1. H-phase Ti₂AlC: DFT-r2SCAN volume 13.9 Å³/atom
2. lithium niobate-type magnesium titanate, -1% (0001) biaxial strain: rigid-ion Morse (force field) volume 10.2 Å³/atom; vs experimental value: unstrained MgTiO3 (R-3): volume 10.26 Å³/atom (diffraction)
3. GaNF in C2/m: DFT (LDA) volume 15.3 Å³/atom
4. MnAlB in No. 12, +2.4% (001) biaxial strain: DFT-HSE06 volume 10.4 Å³/atom
5. In₃AlAs₂Sb₂ in No. 115, ε_[100] = +1.2%, uniaxial: DFT-r2SCAN volume 30.2 Å³/atom
6. Al₃BP₄ in No. 38: GFN1-xTB (tight binding) volume 19.1 Å³/atom
7. InMn₂Rh₃ in No. 123, ε_[001] = -0.8%, uniaxial: DFT-PBEsol volume 14.3 Å³/atom
8. MnCo₂Ga₃ in No. 123: DFT (LDA) volume 11.6 Å³/atom
9. AgPt3Cu2Al3 in Pmm2: MACE-MPA-0 (machine-learned potential) volume 17.2 Å³/atom
10. Mn₂FeNi₉ in No. 164: PET-OMat-S (machine-learned potential) volume 11.2 Å³/atom
11. Pt₂Pd₈MgInGe₂ in No. 139: DFT-r2SCAN volume 16.0 Å³/atom
12. Cu6V2S4TeSe3 in Cm: DFT-PBEsol volume 20.4 Å³/atom
13. C15 ZrCo2 in Fd-3m: HSE12 volume 13.2 Å³/atom; vs experimental value: volume 13.89 Å³/atom (diffraction)
14. Cs₅AuAsP in No. 166, R3̄m chemical order, 0% hetero-pairs: DFT-r2SCAN volume 39.3 Å³/atom
15. Cs3KPd2H4 in Amm2: vdW-DF3-opt1 volume 24.0 Å³/atom
16. MnNi5 in Cmmm: DFT-PBEsol volume 10.7 Å³/atom
17. Sr₈AgN₄ in No. 166: DFT-PBEsol volume 28.1 Å³/atom
18. Cr₅Ga₂C₃ in No. 166, at 8 gigapascals: DFT-r2SCAN volume 10.1 Å³/atom
19. Y5Ti3N8 in R-3m, +0.8% uniaxial strain along [1-100]: N12 volume 12.1 Å³/atom
20. Mn6Si3Ge in R3m, at 3 GPa: DFT-PBEsol volume 12.3 Å³/atom
21. Ga₆AlBN₄As₄ in No. 1, -1.5% (001) biaxial strain: PET-OMat-S+D3(BJ) (machine-learned potential) volume 15.3 Å³/atom
22. K₂ScTlCl₆ in No. 146, R3 chemical order, 20% hetero-pairs: DFT-r2SCAN volume 31.1 Å³/atom
23. BaPb₂ in No. 191: DFT-PBEsol volume 37.6 Å³/atom
24. Mg₂Al₆N in No. 225: DFT-PBEsol volume 16.0 Å³/atom
25. AgGaSe2 in P42/m: PET-OMat-S (machine-learned potential) volume 34.3 Å³/atom; vs experimental value: AgGaSe2 (I-42d): volume 24.26 Å³/atom (diffraction)
26. CdIn₄P₄S in No. 160, +1% (0001) biaxial strain: DFT-HSE06 volume 26.0 Å³/atom
27. PdCo₃Au₃In₅ in No. 156: DFT-HSE06 volume 19.9 Å³/atom
28. BaSrCo₄P₈ in No. 123, +1% (001) biaxial strain: DFT-r2SCAN volume 17.0 Å³/atom
29. C₈H₁₈N₂Te₄ in No. 12, at 1 gigapascals: r2SCAN+D3(BJ) volume 11.8 Å³/atom
30. C₅H₆N₄S in No. 4: rVV10 volume 10.5 Å³/atom
31. TiWAl₁₀ in No. 149, +1.5% (0001) biaxial strain: MACE-MPA-0 (machine-learned potential) volume 15.7 Å³/atom
32. Ba2ZnSO6 in R-3m: DFT-r2SCAN volume 12.5 Å³/atom